Computed values

With HSE06, we obtain for Al on the Ge site (Al_{Ge}) (5-fold site) in LaNiGe3 (I4mm) (1 in 15) a density of states within about 0.4 eV of the Fermi level of 0.236 states/eV per atom. With SevenNet-l3i5 (machine-learned potential), we obtain for SrCa2PSb (P4mm) (remark: doubtful: it relaxed to a cell whose proportions differ from the given one's by over 8%) a bulk modulus of 26 GPa. Calculations on a neutral C vacancy (site 2 of 2) in HfNb2Ti3C6 (C2/m) (36-atom cell, from the pure elements) with r²SCAN+SOC (remark: doubtful: it includes the strain energy of another functional's geometry) yield a defect formation energy of 0.80 eV. With EV93, we obtain for a (010) slab of CaIr2B2 (about 9 Å thick, with Mg for the outermost Ca) a theoretical band gap of 0.00 eV. With CHGNet 0.3.0 (machine-learned potential), we obtain for NbVO5 (P21/m) a shear modulus (Hill average) of 25.58 GPa, a Young's modulus (Hill average) of 70.82 GPa, a Poisson's ratio (Hill average) of 0.384, a longitudinal speed of sound in a polycrystal of 5.943 km/s, a transverse speed of sound in a polycrystal of 2.576 km/s and an elastic Debye temperature of 361.4 K. With PET-OMAD-S (machine-learned potential), we obtain for Ti8InPbSn2 (Imm2) a volume of 18.0 Å³ per atom. With HSE06, we obtain for the (110) surface of TiNb2Mo3 (P4/mmm) (4.5 Å film) a density of states within about 0.2 eV of the Fermi level of 0.962 states/eV per atom. With HSE06, we obtain for the Mg2HgS3(010) surface (Fdd2) (12.1 Å film) a theoretical smallest direct gap of 3.063 eV. Calculations on Pd2InSb (P21/c) with N12 yield a density of states within about 0.4 eV of the Fermi level of 0.303 states/eV per atom. Calculations on neutral K in an interstitial position (K_{i}) in WAs2 (C2/m) (36-atom cell) with r2SCAN yield a density of states within about 0.4 eV of the Fermi level of 0.396 states/eV per atom. Calculations on a free-standing 2D crystal of InGa5Te3Se3 (Cm) (2 layers) with r²SCAN+D3(BJ)+SOC (remark: doubtful) yield an ionization potential of 5.21 eV. Calculations on a neutral O vacancy (next to 2 Sb and 1 V) in SbVO4 (I41md) (24-atom cell) with AK13 yield a net spin moment of the cell of 6 μB and a largest spin moment on one atom of 1.907 μB. Calculations on a neutral Si monovacancy (V_{Si}) (site 3 of 12) in ordered Sn0.0625Ge0.1875Si0.75 (Cm) (48-atom cell) with BEEF-vdW (remark: doubtful: the moment doesn't fit the electron count, so bands are partly filled on this k-mesh) yield a net spin moment of the cell of 0.665 μB and a largest spin moment on one atom of 0.083 μB. Calculations on SbAsP6 (R3) with PET-OMat-S (machine-learned potential) yield a shear modulus (Hill average) of 20.62 GPa, a Young's modulus (Hill average) of 50.78 GPa, an elastic constant C11 of 51.37 GPa, an elastic constant C12 of 17.99 GPa, an elastic constant C13 of 20.00 GPa and an elastic constant C33 of 67.46 GPa. With SevenNet-l3i5 (machine-learned potential), we obtain for Ta on the Ti site (Ta_{Ti}) in TiNbAlC (P-3m1) (1 in 8) a substitution energy of 0.15 eV. With r²SCAN+SOC, we obtain for a neutral Cu monovacancy (V_{Cu}) (4-fold site) in La2PdCu3Al4 (P-4m2) (40-atom cell, from the pure elements) a defect formation energy of 0.85 eV. Calculations on a (001) film of WMoIrAg (about 10 Å thick (on the ordered crystal's own axes), with Ta for the outermost Mo) with HSE06 yield a density of states within about 0.2 eV of the Fermi level of 0.442 states/eV per atom. Calculations on the Pt5NiGe3(010) surface (Amm2) (11.5 Å film) with r2SCAN yield a work function of 5.06 eV. With HISS, we obtain for a neutral P monovacancy (V_{P}) in CaPt4P2 (P42/mnm) (28-atom cell) a density of states within about 0.4 eV of the Fermi level of 0.329 states/eV per atom. Calculations on Pd on the Si site (Pd_{Si}) in zircon-type ZrSiO4 (1 in 6) with r2SCAN (remark: doubtful: two programs disagree under PBEsol) yield a substitution energy of 11.15 eV. With PBEsol, we obtain for Zn on the In site (Zn_{In}) in SrPtAuIn (R3m) (1 in 8) (remark: doubtful: the average over energy may be far from the value at the Fermi level itself, and can even change the other way) a density of states within about 0.4 eV of the Fermi level of 0.395 states/eV per atom. With HSE06, we obtain for a neutral Pt-on-Zn antisite in ScPt2Zn (I4/mmm) (32-atom cell, from the pure elements) (remark: doubtful: it includes the strain energy of another functional's geometry) a defect formation energy of -0.28 eV. With HISS, we obtain for Ca on the Ru site (Ca_{Ru}) in FeSi-type RuSi (1 in 16) a theoretical widest gap near the Fermi level of 0.779 eV and a theoretical gap between filled and empty levels of 0.779 eV. Experiment gives undoped RuSi (P213) a band gap of 0.26 eV (electrical transport). With r2SCAN, we obtain for Cu6Ru6NbIr3 (P3m1) a density of states within about 0.4 eV of the Fermi level of 0.762 states/eV per atom and an energy of mixing from Cu3Ru3Ir2 and Cu3Ru3Nb2 in the P-3m1 structure of 31.76 meV/atom. Calculations on a neutral Al antisite on the Ni site (Al_{Ni}) (site 1 of 2) in Ni2CuAl3 (P21/m) (24-atom cell) with HISS yield a density of states within about 0.4 eV of the Fermi level of 0.173 states/eV per atom. With r2SCAN, we obtain for Be3HgTe4 (P-43m) a mean electron mass of 0.16 electron masses. Calculations on a free-standing 2D crystal of Pb3CdSSe3 (Imm2) (1 layer) with r²SCAN+rVV10 yield a cleavage energy of 0.45 J/m². With PBEsol, we obtain for Ta substituting for V (site 2 of 3) in V3SnO8 (P2) (1 in 6) a density of states within about 0.4 eV of the Fermi level of 0.410 states/eV per atom, a spin polarisation near the Fermi level of 93.66 %, a net spin moment of the cell of 6 μB and a largest spin moment on one atom of 1.183 μB. Calculations on NiRhF6 (P312) with MACE-MPA-0 (machine-learned potential) yield a lowest optical phonon at the zone centre (negative if imaginary) of 136.2 cm⁻¹. With SevenNet-0 (machine-learned potential), we obtain for Mg2Cd3SeSTe3 (C2221) a transverse speed of sound in a polycrystal of 1.638 km/s and an elastic Debye temperature of 172.9 K. With vdW-DF-C09, we obtain for a neutral Zr vacancy in LaZr2Ir2 (I4/mmm) (25-atom cell, from the pure elements) (remark: doubtful: it includes the strain energy of another functional's geometry) a defect formation energy of 3.91 eV. With HISS, we obtain for the CoCu3Al6(11-20) surface (P3m1) (8.1 Å film) (remark: doubtful: it includes the strain energy of another functional's geometry) a surface energy of 1.48 J/m².